First-principles data

At the PBEsol level, C_i⁰ in AlVC2 (P6_3mc) (32 atoms per supercell) shows a largest displacement of a host atom of 0.861 angstrom.
At the r2SCAN level, the (010) InGa5P6 surface (Cm) (film thickness 11.7 Å) (remark: doubtful: it includes the strain energy of another functional's geometry) shows a specific surface energy of 0.87 J/m².
According to r2SCAN+rVV10, a 2D slab of ordered SnS1.5Se0.5 (Pm) (2-layer slab) (remark: doubtful) has an IP of 6.45 eV.
According to PBEsol, ordered AlAs0.5P0.5 (P-4m2) has a mean atomic volume of 21.6 Å3/atom.
According to PBE, face-centered cubic Pt has a ħω_p (directional average) of 8.479 eV and a directionally averaged resistivity–mean free path product of 3.598 10⁻¹⁶ Ω m². In experiments on Pt (Fm-3m), the plasma energy is 5.15 eV (fcc, optical).
At the HSE06 level, a 2D slab of ordered Zr0.75Ti0.25Se2 (remark: doubtful: it includes the strain energy of another functional's geometry) shows an E_mix (reference: TiSe2 and ZrSe2 sheets of the same type) of 16.35 meV atom⁻¹.
At the PBE level, Al2In2PAs2Sb (Pmm2) shows an electron effective mass m* of 0.05 mₑ.
According to PBE, the (110) surface of rock-salt NaCl (Fm-3m) (8.0 Å film) has a calculated minimum direct energy gap of 4.296 eV. Experimentally, bulk NaCl (rock salt, Fm-3m) has a band gap of 8.75 eV (mostly low-temperature values).
At the PBEsol level, Mo_Ti in HfZrTi2N4 (P-1) (1 out of 8) shows an electronic density of states near the Fermi level (within about 0.4 eV) of 0.380 states/eV per atom.
According to r2SCAN, the (001) surface of ZrSi2 (Cmcm) (5.5 Å film) (remark: doubtful: it includes the strain energy of another functional's geometry) has a specific surface energy of 1.70 J/m².
According to PBE, ordered Si0.5Sn0.5 (Pmma) has a unit-cell edge length a of 4.209 angstrom, a unit-cell edge length b of 4.298 angstrom and a lattice parameter c of 6.127 angstrom.
According to AM05, a neutral O vacancy in 2H-CuAlO2 (P63/mmc) (32-atom cell) has a calculated largest spacing between adjacent energy levels near the Fermi level of 1.802 eV and a calculated energy gap between occupied and unoccupied states of 1.802 eV.
At the LDA level, r-BN (R3m) shows a calculated minimum direct energy gap of 4.526 eV. Measurements on BN (hexagonal (h-BN), P63/mmc) find a smallest direct gap of 6.45 eV (film, doped, 300 K, photocurrent excitation spectroscopy).
According to PBEsol, NiSbSe (P2_13) has a mean atomic volume of 18.3 Å3/atom. In experiments on it, the volume is 18.79 Å³/atom (diffraction).
According to PBEsol, the (11-20) ordered Ga0.5Al0.5N surface (P3m1) (film thickness 9.5 Å) has an electron affinity of 3.67 eV.
According to PBEsol, Pt_Cu (8-fold site) in CoCu3Al2 (R-3m) (dopant: Pt, 8.33%) has a unit-cell edge length a of 3.867 angstrom, a lattice parameter c of 20.11 angstrom, an average bond length at the dopant site (8 nearest neighbors) of 2.524 angstrom and a ΔV_atom/V_atom of 1.177 %.
At the PBE level, V_Sb⁰ in CdSbS2Br (C2/m) (30 atoms per supercell) shows a highest spin magnetic moment among all atomic sites of 0.075 μB.
According to r2SCAN, the (110) surface of δ-TiH2 (Fm-3m) (9.3 Å film) (remark: doubtful: it includes the strain energy of another functional's geometry) has a specific surface energy of 1.77 J/m².
At the r2SCAN level, MgCdPb2O4 (I4mm) shows an electron effective mass m* of 0.38 mₑ.
At the PBEsol level, Ga3Al9O16N2 (P1) (dopants on nearby sites) shows a unit-cell edge length a of 6.411 angstrom, a unit-cell edge length b of 7.409 angstrom, a lattice parameter c of 7.526 angstrom and a minimum N–N separation of 2.737 angstrom.
At the PET-OMat-S (machine-learned potential) level, a neutral Al vacancy in Al (Fm-3m) (36-atom cell, from the pure elements) shows an energy of formation of 0.53 eV. Experimentally, Al (fcc, Fm-3m) has a vacancy formation energy of 0.67 eV.
According to MACE-MPA-0 (machine-learned potential), Sn3PbS4 (Pm-3m) has a mean atomic volume of 25.6 Å3/atom.
According to PBE, BiNbO4 (P2/c) has a ΔH_f of -2.15 eV per atom.
According to r2SCAN, the (10-10) layered hexagonal AlN surface (film thickness 14.3 Å) has an IP of 4.74 eV. Experimentally, AlN (P63mc) has an ionisation energy of 9.5 eV (air-exposed epitaxial film, unchanged after sputter and anneal, synchrotron ARUPS).